C6H9NO7S in P-1 by r2SCAN+rVV10 -> calculated band gap Eg 3.24 eV
CuMgCl4 in P21/c, no. 14 by r2SCAN+rVV10 -> calculated band gap Eg 0.91 eV
YbPtAs in P63/mmc by r²SCAN -> calculated band gap Eg 0.00 eV
Na4CuAgP2 in C2/m, no. 12 by HSE06 -> calculated band gap Eg 1.35 eV
NiRuSi in Pnma, no. 62 by r²SCAN -> calculated band gap Eg 0.00 eV
La3ZnAl2 in P-3m1 by r²SCAN -> calculated band gap Eg 0.00 eV
CuZnGaSe3 in Cm, no. 8 by HSE06 -> calculated band gap Eg 1.20 eV
SrIn2NpBr8 in P2/m, no. 10 by HSE06 -> calculated band gap Eg 1.32 eV
Sr3PuRe2N8 in P-3m1, no. 164 by HSE06 -> calculated band gap Eg 2.13 eV
Sr3Ti2VO8 in P-3m1 by r2SCAN+U -> calculated band gap Eg 1.72 eV
ordered Ba0.5Sr0.5Nb2O6 in P4/mmm, no. 123 by HSE06 -> calculated band gap Eg 2.76 eV; vs expt.: Ba0.5Sr0.5Nb2O6 (tetragonal tungsten bronze, P4bm): band gap 3.26 eV (ceramic, spectroscopic ellipsometry)
YBi15O24 in Pm by HSE06 -> calculated band gap Eg 2.56 eV
Ac2PaPuN6 in P21/c, no. 14 by HSE06 -> calculated band gap Eg 1.86 eV
TlSrBr3 in P21/m by HSE06 -> calculated band gap Eg 4.40 eV
BaAu2F8 in I422, no. 97 by HSE06 -> calculated band gap Eg 4.53 eV
KBa2Os3O12 in R-3m, no. 166 by HSE06 -> calculated band gap Eg 0.00 eV
PrRhZn in Pnma, no. 62 by r²SCAN (remark: 4f levels left out) -> calculated band gap Eg 0.00 eV
Sr2HgO2Br2 in C2/m by HSE06 -> calculated band gap Eg 4.59 eV
Ca8AuAs5 in I-4, no. 82 by HSE06 -> calculated band gap Eg 1.46 eV
C18H19BrO2 in P21 by HSE06 -> calculated band gap Eg 3.73 eV
RbCaYBr6 in P-31c by HSE06 -> calculated band gap Eg 5.80 eV
K3Os(SO2)(CN)4·H2O in P-1, no. 2 by HSE06 -> calculated band gap Eg 3.45 eV
Li2VHO2 in P-3m1, no. 164 by HSE06 -> calculated band gap Eg 2.52 eV
AcCuOS in P4/nmm, no. 129 by HSE06 -> calculated band gap Eg 2.82 eV
La7HgBr12 in R-3, no. 148 by HSE06 -> calculated band gap Eg 0.14 eV
Ca2PtAlO6 in P21/c by HSE06 -> calculated band gap Eg 0.00 eV
Sr2CuIn3 in Fmmm, no. 69 by r²SCAN -> calculated band gap Eg 0.00 eV
ZnGa2GeN4 in I-42m, no. 121 by HSE06 -> calculated band gap Eg 2.99 eV; vs expt.: ZnGa2GeN4 (alloy, P63mc): band gap 3.02 eV
Rb3Sc2PaS6 in C2/m, no. 12 by HSE06 -> calculated band gap Eg 0.00 eV
K3TlU2Se6 in C2/m by HSE06 -> calculated band gap Eg 1.55 eV
RbAg2PO4 in I-42m, no. 121 by HSE06 -> calculated band gap Eg 2.66 eV
Cu2Cr3TaS8 in R-3m, no. 166 by HSE06 -> calculated band gap Eg 0.51 eV